DFT results

A neutral Al vacancy (site 1 of 4) in Al2SeS (R3m) (32-atom cell, from the pure elements) was studied in r²SCAN+rVV10 (remark: doubtful: it includes the strain energy of another functional's geometry), where its formation energy equals 2.91 eV.

A two-dimensional crystal of NbPdSe6Ta (#8) (2-layer-thick film) was studied in PBE+D3(BJ), where its mean distance to the nearest neighbour equals 2.532 Å, its height between the outermost atoms equals 9.999 Å and its mean spacing of the layers equals 6.079 Å.

The (010) surface plane of B27 iron monoboride (film thickness 4.4 Å) was studied in CHGNet 0.3.0 (machine-learned potential), where its surface energy equals 1.80 J/m2.

Within GGA-PBEsol, Mn3Sn2TaV2 (#38) is found to have a mean distance from Ta to its 12 nearest neighbours of 2.758 Å.

The (11-20) surface plane of sodium bismuth sulfide (#166) (film thickness 12.2 Å) was studied in GGA-PBE, where its electron affinity equals 3.18 eV.

Within revTPSS, As_P (site 1 of 2) in cubic magnesium phosphide (substitution level 1/16) (remark: doubtful: it includes the strain energy of another functional's geometry) is found to have a substitution energy of 0.13 eV.

PdSeTe (#14) was studied in GGA-PBE, where its volume equals 23.1 Å³/atom.

CaGeMg (#216) was studied in GGA-PBE, where its calculated smallest direct gap equals 1.175 eV.

Within SevenNet-l3i5 (machine-learned potential), Ga_Ge (next to 1 Ge and 3 Si) in ordered Ge0.25Si0.75 (#156) (substitution level 1/9) is found to have a substitution energy of 0.21 eV.

Within PBE+D3, Ga_Pb (site 1 of 5) in O8Pb5Zn3 (#99) (substitution level 1/10) (remark: doubtful) is found to have a net spin moment of the cell of 0.376 μB and a largest spin moment on one atom of 0.079 μB.

The (111) surface plane of rhodium (#225) (film thickness 6.6 Å) was studied in r²SCAN, where its work function equals 5.01 eV. As measured, the (111) surface of Rh (Fm-3m) has a work function of 5.4 eV (fcc, (111) face).

Within DFT-LDA, Ge_As (site 2 of 5) in As5In7P2 (#160) (6.67% Ge doping) is found to have a calculated gap between filled and empty levels of 0.000 eV.

A (001)-cut slab of mercury (approximately 8 Å thick) was studied in GGA-PBE, where its electron affinity equals 3.93 eV.

Se_Cl in iron oxychloride (#13) (substitution level 1/12) was studied in HSE, where its net spin moment of the cell equals 1 μB and its largest spin moment on one atom equals 3.922 μB.

Within PBE+D3(BJ), the (100) surface plane of Cd2Te3Zn (#119) (film thickness 6.8 Å) is found to have an ionization energy of 5.21 eV.

Within HSE06@PBE, C2N2S2Sr (#15) is found to have a calculated widest gap near the Fermi level of 4.910 eV and a calculated gap between filled and empty levels of 4.910 eV.